CoPt3 (space group I4/mmm, No. 139) by WC → magnetic moment 0.70 μB/atom [experimental value: Co0.25Pt0.75 (Pm-3m): saturation moment per atom = 0.61 μB]